DFT results

Calculations on In5SnBi2SbTe (space group #1) with hybrid DFT (HSE06) (remark: doubtful: the k-mesh, or the interpolation on it, may be too coarse) yield an energy of mixing from In5SnSb3Te and In5SnBi3Te in the P1 structure of 1.818 meV/atom.
With DFT-LDA, we obtain for ZrTa3Si4Te4 (space group #107) (+2.4% biaxial strain in the (001) plane, other dimensions held) a density of states within about 0.4 eV of the Fermi level of 0.403 states/eV per atom.
Calculations on Cd2Mg2SSe3 (space group #38) with M06-SX yield a theoretical band gap of 2.67 eV.
With SevenNet-0 (machine-learned potential), we obtain for SrCu2 (space group P6/mmm) a formation energy of -0.09 eV per atom.
With DFT (PBEsol), we obtain for Sr3Sc2Ag2O5Se2 (space group I4/mmm) an elastic constant C13 of 55.42 GPa, an elastic constant C33 of 111.5 GPa, an elastic constant C44 of 44.31 GPa, a Poisson's ratio (Hill average) of 0.281, a longitudinal speed of sound in a polycrystal of 5.157 km/s and a transverse speed of sound in a polycrystal of 2.848 km/s.
With DFT (PBEsol), we obtain for Au2Zn4GeSi (space group P-6m2) a volume of 16.7 Å³ per atom.
Calculations on Bi4Sb2S3 (space group #164) with optB88-vdW yield a formation energy of -0.16 eV per atom.
Experimentally, unstrained TiCu (P4/nmm) has a volume of 14.22 Å³/atom (diffraction). Calculations on gamma-TiCu (+1.2% biaxial strain in the (100) plane) with hybrid DFT (HSE06) yield a volume of 14.4 Å³ per atom.